As2BGa3PSb (P1) was studied in PET-OMAD-S (machine-learned potential), where its G_H equals 47.24 GPa, its E_VRH equals 117.3 GPa, its Poisson's ratio (Voigt–Reuss–Hill average) equals 0.242, its Vickers hardness H_V from an empirical formula equals 7.133 GPa, its longitudinal sound speed in the polycrystalline material equals 5.128 km s⁻¹ and its isotropic aggregate V_S equals 2.993 km s⁻¹.
GeLa (Cmcm) was studied in PET-MAD-S 1.6 (machine-learned potential), where its G_H equals 21.59 GPa, its E_VRH equals 57.47 GPa, its Poisson's ratio (Voigt–Reuss–Hill average) equals 0.331, its longitudinal sound speed in the polycrystalline material equals 3.605 km s⁻¹, its isotropic aggregate V_S equals 1.812 km s⁻¹ and its Debye temperature from elastic constants equals 202.4 K.
AgAsCu2SSe3 (Cm) was studied in MACE-MPA-0 (machine-learned potential), where its G_H equals 15.03 GPa, its E_VRH equals 41.11 GPa, its Poisson's ratio (Voigt–Reuss–Hill average) equals 0.368, its longitudinal sound speed in the polycrystalline material equals 3.679 km s⁻¹, its isotropic aggregate V_S equals 1.681 km s⁻¹ and its Debye temperature from elastic constants equals 199.5 K.
Ge4Hf2Ni4Si (Immm) was studied in MACE-MPA-0 (machine-learned potential), where its G_H equals 54.85 GPa, its E_VRH equals 145.1 GPa, its Poisson's ratio (Voigt–Reuss–Hill average) equals 0.322, its longitudinal sound speed in the polycrystalline material equals 4.776 km s⁻¹, its isotropic aggregate V_S equals 2.445 km s⁻¹ and its Debye temperature from elastic constants equals 330.8 K.
Within PET-OMat-S (machine-learned potential), Cd2HgSe4Zn (Imm2) is found to have a G_H of 17.05 GPa, an E_VRH of 45.47 GPa, a maximum zone-centre vibrational frequency of the computational cell of 181.6 1/cm, an energy per atom referenced to the Amm2 atomic arrangement of -1.934 meV per atom, a Poisson's ratio (Voigt–Reuss–Hill average) of 0.333 and a longitudinal sound speed in the polycrystalline material of 3.405 km s⁻¹.
Within r2SCAN meta-GGA, Ga3AlBAs5 (R3m) (on the lattice of Ga3AlBP5) is found to have a G_H of 55.33 GPa, an E_VRH of 145.3 GPa, a stiffness matrix element C11 of 205.0 GPa, a stiffness matrix element C12 of 86.05 GPa and a stiffness matrix element C13 of 84.23 GPa.
Within PET-OMat-S (machine-learned potential), Mn3V5 (P4/mmm) is found to have a G_H of 97.48 GPa, an E_VRH of 254.0 GPa, a stiffness matrix element C11 of 394.4 GPa, a stiffness matrix element C12 of 126.1 GPa, a stiffness matrix element C13 of 129.6 GPa and a stiffness matrix element C33 of 374.6 GPa.
Al2Fe5 (R-3m) was studied in SevenNet-0 (machine-learned potential), where its G_H equals 52.68 GPa, its E_VRH equals 140.5 GPa, its stiffness matrix element C11 equals 222.2 GPa, its stiffness matrix element C12 equals 85.81 GPa, its stiffness matrix element C13 equals 91.65 GPa and its stiffness matrix element C33 equals 297.6 GPa.
Within PET-OMat-S (machine-learned potential), FeCoB2 (P1) is found to have a G_H of 130.9 GPa, an E_VRH of 339.5 GPa, a maximum zone-centre vibrational frequency of the computational cell of 702.8 1/cm, an energy per atom referenced to the Amm2 atomic arrangement of 4.696 meV per atom, a Poisson's ratio (Voigt–Reuss–Hill average) of 0.296 and a longitudinal sound speed in the polycrystalline material of 7.923 km s⁻¹.
Mn4CoIr7 (C2) was studied in MACE-MPA-0 (machine-learned potential) (remark: not the ground state), where its G_H equals 140.4 GPa, its E_VRH equals 351.0 GPa, its Poisson's ratio (Voigt–Reuss–Hill average) equals 0.250, its longitudinal sound speed in the polycrystalline material equals 5.025 km s⁻¹, its isotropic aggregate V_S equals 2.902 km s⁻¹ and its Debye temperature from elastic constants equals 403.0 K.
Within MACE-MPA-0 (machine-learned potential), Pd4PtRuSi3 (Amm2) is found to have a G_H of 58.60 GPa, an E_VRH of 159.1 GPa, a Poisson's ratio (Voigt–Reuss–Hill average) of 0.358, a longitudinal sound speed in the polycrystalline material of 5.047 km s⁻¹, an isotropic aggregate V_S of 2.376 km s⁻¹ and a Debye temperature from elastic constants of 327.8 K.
Within MACE-MPA-0 (machine-learned potential), Au6CuV (P4/mmm) is found to have a G_H of 28.13 GPa, an E_VRH of 78.66 GPa, a Poisson's ratio (Voigt–Reuss–Hill average) of 0.398, a longitudinal sound speed in the polycrystalline material of 3.245 km s⁻¹, an isotropic aggregate V_S of 1.337 km s⁻¹ and a Debye temperature from elastic constants of 174.8 K.
Within EAM (force field), Ni5Pt3 (I-4m2) is found to have a G_H of 59.69 GPa, an E_VRH of 163.3 GPa, a stiffness matrix element C11 of 251.1 GPa, a stiffness matrix element C12 of 185.9 GPa, a stiffness matrix element C13 of 182.8 GPa and a stiffness matrix element C33 of 248.8 GPa.
Within MACE-MPA-0 (machine-learned potential), Sn3PtS7Te (R3m) is found to have a G_H of 21.66 GPa, an E_VRH of 54.68 GPa, a stiffness matrix element C11 of 62.72 GPa, a stiffness matrix element C12 of 21.33 GPa, a stiffness matrix element C13 of 22.52 GPa and a stiffness matrix element C33 of 92.12 GPa.
Within PET-MAD-S 1.6+D3(BJ) (machine-learned potential), Be2Mg5S4Se3 (R3m) is found to have a G_H of 21.65 GPa, an E_VRH of 57.92 GPa, a stiffness matrix element C11 of 88.20 GPa, a stiffness matrix element C12 of 44.23 GPa, a stiffness matrix element C13 of 37.80 GPa and a stiffness matrix element C33 of 122.4 GPa.
Mg4SSe2Te (I-42m) was studied in PET-MAD-S 1.6 (machine-learned potential), where its G_H equals 17.55 GPa, its E_VRH equals 46.79 GPa, its stiffness matrix element C11 equals 60.42 GPa, its stiffness matrix element C12 equals 39.66 GPa, its stiffness matrix element C13 equals 40.07 GPa and its stiffness matrix element C33 equals 59.50 GPa.
monoclinic InSe was studied in r²SCAN+D3(BJ), where its G_H equals 17.50 GPa, its E_VRH equals 43.65 GPa, its ΔE relative to P63/mmc equals 17.87 meV per atom and its Poisson's ratio (Voigt–Reuss–Hill average) equals 0.247.
SrCaSn4 (P2/m) was studied in WC, where its G_H equals 18.20 GPa, its E_VRH equals 47.22 GPa, its Poisson's ratio (Voigt–Reuss–Hill average) equals 0.297, its longitudinal sound speed in the polycrystalline material equals 3.430 km s⁻¹, its isotropic aggregate V_S equals 1.842 km s⁻¹ and its Debye temperature from elastic constants equals 194.7 K.
Within PET-OMat-S (machine-learned potential), Fe3Mn (P6_3/mmc) is found to have a G_H of 141.6 GPa, an E_VRH of 334.9 GPa, a stiffness matrix element C11 of 386.7 GPa, a stiffness matrix element C12 of 98.24 GPa, a stiffness matrix element C13 of 55.24 GPa and a stiffness matrix element C33 of 392.9 GPa.
Within MACE-MPA-0 (machine-learned potential), Co3MnNi2 (C2/m) is found to have a G_H of 89.33 GPa, an E_VRH of 228.2 GPa, a Poisson's ratio (Voigt–Reuss–Hill average) of 0.277, a longitudinal sound speed in the polycrystalline material of 5.797 km s⁻¹, an isotropic aggregate V_S of 3.218 km s⁻¹ and a Debye temperature from elastic constants of 476.9 K.
Within PET-OMat-S (machine-learned potential), As2CoRu (P2_1/m) is found to have a G_H of 69.90 GPa, an E_VRH of 182.9 GPa, a Poisson's ratio (Voigt–Reuss–Hill average) of 0.308, a longitudinal sound speed in the polycrystalline material of 5.357 km s⁻¹, an isotropic aggregate V_S of 2.820 km s⁻¹ and a Debye temperature from elastic constants of 383.8 K.
Within PET-OMAD-S (machine-learned potential), Pd5SnGe (P4/mmm) is found to have a G_H of 59.64 GPa, an E_VRH of 159.4 GPa, a stiffness matrix element C11 of 222.2 GPa, a stiffness matrix element C12 of 140.1 GPa, a stiffness matrix element C13 of 128.3 GPa and a stiffness matrix element C33 of 227.6 GPa.
CuRu8 (I4/mmm) was studied in PET-OMat-S (machine-learned potential), where its G_H equals 147.8 GPa, its E_VRH equals 373.7 GPa, its stiffness matrix element C11 equals 466.4 GPa, its stiffness matrix element C12 equals 126.2 GPa, its stiffness matrix element C13 equals 195.8 GPa and its stiffness matrix element C33 equals 403.2 GPa.
Within SevenNet-0+D3(BJ) (machine-learned potential), Cd3Zn2Se5 (Imm2) is found to have a G_H of 14.23 GPa, an E_VRH of 39.30 GPa, a Poisson's ratio (Voigt–Reuss–Hill average) of 0.381, a longitudinal sound speed in the polycrystalline material of 3.674 km s⁻¹, an isotropic aggregate V_S of 1.612 km s⁻¹ and a Debye temperature from elastic constants of 182.5 K.
Within PET-OMAD-S (machine-learned potential), ClN3Pb (P2_1/m) is found to have a G_H of 17.66 GPa, an E_VRH of 46.65 GPa, a Poisson's ratio (Voigt–Reuss–Hill average) of 0.321, a longitudinal sound speed in the polycrystalline material of 3.443 km s⁻¹, an isotropic aggregate V_S of 1.768 km s⁻¹ and a Debye temperature from elastic constants of 230.4 K.
Within PET-OMAD-S (machine-learned potential), PbTa2W3 (Cmmm) is found to have a G_H of 58.54 GPa, an E_VRH of 160.9 GPa, a Poisson's ratio (Voigt–Reuss–Hill average) of 0.375, a longitudinal sound speed in the polycrystalline material of 4.039 km s⁻¹, an isotropic aggregate V_S of 1.808 km s⁻¹ and a Debye temperature from elastic constants of 234.7 K.
Within PET-MAD-S 1.6 (machine-learned potential), N8Ti3Y5 (R-3m) is found to have a G_H of 139.7 GPa, an E_VRH of 334.7 GPa, a stiffness matrix element C11 of 361.4 GPa, a stiffness matrix element C12 of 94.08 GPa, a stiffness matrix element C13 of 90.81 GPa and a stiffness matrix element C33 of 386.7 GPa.
Within SevenNet-0 (machine-learned potential), F6TlU (R-3) is found to have a G_H of 5.22 GPa, an E_VRH of 13.91 GPa, a stiffness matrix element C11 of 28.88 GPa, a stiffness matrix element C12 of 15.56 GPa, a stiffness matrix element C13 of 5.79 GPa and a stiffness matrix element C33 of 18.89 GPa.
Within PET-OMat-S (machine-learned potential), GdLa6Se8 (Fm-3m) is found to have a G_H of 28.69 GPa, an E_VRH of 73.74 GPa, a stiffness matrix element C11 of 136.7 GPa, a stiffness matrix element C12 of 17.49 GPa, a stiffness matrix element C44 of 16.74 GPa and a Poisson's ratio (Voigt–Reuss–Hill average) of 0.285.
Within PET-OMat-S (machine-learned potential), In3NdZn (I4mm) is found to have a G_H of 12.88 GPa, an E_VRH of 35.75 GPa, a stiffness matrix element C11 of 62.00 GPa, a stiffness matrix element C12 of 50.75 GPa, a stiffness matrix element C13 of 43.16 GPa and a stiffness matrix element C33 of 82.23 GPa.
HgZnSeTe (Pmm2) was studied in DFT (PBEsol), where its G_H equals 18.45 GPa, its E_VRH equals 49.42 GPa, its Poisson's ratio (Voigt–Reuss–Hill average) equals 0.339, its longitudinal sound speed in the polycrystalline material equals 3.302 km s⁻¹, its isotropic aggregate V_S equals 1.629 km s⁻¹ and its Debye temperature from elastic constants equals 178.9 K.
Experiment gives Ar (Fm-3m) a shear modulus of 1 GPa (solid, 76.8 K, Hill average of single-crystal elastic constants), a Young's modulus of 2.6 GPa (solid, 76.8 K, Hill average of single-crystal elastic constants), a C11 of 2.33 GPa (single crystal, 82 K, Brillouin scattering), a C12 of 1.56 GPa (solid, single crystal, 82.3 K, Brillouin scattering) and a C44 of 1.17 GPa (single crystal, 82 K, Brillouin scattering). fcc Ar (Fm-3m) was studied in r²SCAN+D3(BJ), where its G_H equals 1.90 GPa, its E_VRH equals 4.75 GPa, its stiffness matrix element C11 equals 4.65 GPa, its stiffness matrix element C12 equals 2.40 GPa and its stiffness matrix element C44 equals 2.70 GPa.